Simulation summary

In the lab, unstrained Mg2As2O7 (C2/m) shows a highest zone-centre phonon of 1006 cm⁻¹ (powder, highest infrared absorption maximum). Within GGA-PBEsol, thortveitite-type Mg2As2O7 (C2/m) (+0.8% uniaxial strain along [100]) (remark: without LO-TO splitting) is found to have a highest zone-center phonon of 967 cm⁻¹.
Ba2ZrSnO6 (P4/mmm) was studied in rigid-ion Morse (force field), where its shear modulus (Hill average) equals 99.07 GPa, its Young's modulus (Hill average) equals 248.2 GPa, its Poisson's ratio (Hill average) equals 0.252, its longitudinal speed of sound in a polycrystal equals 6.691 km/s, its transverse speed of sound in a polycrystal equals 3.851 km/s and its elastic Debye temperature equals 523.0 K.
Within GGA-PBEsol, TaNbO5 (Pmc2_1, orthorhombic) (-1.5% strain applied along the [100] axis) is found to have a computed smallest direct gap of 1.847 eV.
Within TPSS, Ga5P2As2Sb (I-4m2, tetragonal) ((001) biaxial strain, ε = +3.6%) is found to have an electron effective mass of 0.05 electron masses.
Cu2GaAlO4 (Pc, monoclinic) was studied in SevenNet-0 (machine-learned potential), where its bulk modulus equals 99 GPa.
A 2D sheet of InS (indium monosulfide) (+0.5% in-plane biaxial strain) was studied in rSCAN, where its electron effective mass equals 0.38 electron masses.
Within GW (G₀W₀@PBE), hexagonal lithium zinc antimonide (P6_3mc, hexagonal) is found to have a computed smallest direct gap of 0.769 eV.
Within GGA-PBEsol, Ce2YScO6 (P3m1) is found to have a volume of 13.5 Å³ per atom.